Simulation summary

crystal  symmetry  system  method  net moment [μB/atom]  experimental value
Cr2SbTe2  P63/mmc, hexagonal  -  rev-vdW-DF2  1.10  -
La2MoN2O2  P-6m2  at 1.5 GPa  PBEsol  0.13  -
KTiHf2O6  Amm2  -  revTPSS  0.10  -
chromium bromide (CrBr3)  -  2D sheet, strained +0.5% along both in-plane axes  PBEsol  0.75  -
iron chloride (FeCl2)  R-3m, rhombohedral  -  PBEsol  1.33  saturation moment per atom = 1.467 μB (single crystal, in a saturating field, 4.2 K, saturation magnetisation above the metamagnetic transition)
MoCrB4  P6/mmm  -  WC  0.00  -
MgGe2TiTe5  P3m1, trigonal  -  LAK  0.03  -
manganese tantalum phosphide (MnTaP2)  P-3m1, trigonal  constrained to the MnVP2 lattice  PBE  0.39  -
magnetite (Fe3O4)  Fd-3m  +1% uniaxial strain along [001]  PBEsol  0.57  unstrained Fe3O4 (inverse spinel, Fd-3m): saturation moment per atom = 0.586 μB (low temperature)
strontium yttrium ruthenium oxide (Sr2YRuO6)  R-3, rhombohedral  -  PBE  0.30  -
barium ruthenium tantalum oxide (Ba2RuTaO6)  Fm-3m, cubic  -  PBE  0.10  -
hexagonal BaVS3  P63/mmc  -  vdW-DF-cx  0.14  -